Calculated properties

According to WC, Ge2N4Si (space group I-42d, No. 122) has a volume per atom of 11 Å3/atom.

At the LDA level, Ge2O8SiSn (space group P2/m, No. 10) shows a volume per atom of 9 Å3/atom.

At the rev-vdW-DF2 level, BrCrS (space group Pmmn, No. 59) shows a volume per atom of 22 Å3/atom.

According to GGA-PBE, O5VW (space group Pmm2, No. 25) has a volume per atom of 13 Å3/atom.

At the GFN1-xTB (tight binding) level, CaIrO3-type Ga2O3 (space group Cmcm) shows a volume per atom of 10 Å3/atom. In experiments on Ga2O3 (C2/m), the volume is 10.44 Å³/atom (273 K, diffraction).

According to BLYP, B2 YAu (space group Pm-3m) has a volume per atom of 24 Å3/atom. In experiments on it, the volume is 22.54 Å³/atom (diffraction).

At the GGA-PBEsol level, Cd4S2SeTe (space group P3m1, No. 156) shows a volume per atom of 28 Å3/atom.

According to GGA-PBE, NaLiSi2 (space group Imm2) (at 3 GPa) has a volume per atom of 23 Å3/atom.

At the PET-MAD-S 1.6+D3(BJ) (machine-learned potential) level, ordered Al0.8Ga0.2N (space group R3m, No. 160) shows a volume per atom of 11 Å3/atom.

According to TPSS, NbO6Pb2Sc (space group Pmm2, No. 25) (-1.6% uniaxial strain along [010]) has a volume per atom of 14 Å3/atom.

According to PBE+D3(BJ), B2NP (space group Cmm2, No. 35) has a volume per atom of 13 Å3/atom.

At the PET-OMat-S (machine-learned potential) level, GeCSn6 (space group Cm) shows a volume per atom of 29 Å3/atom.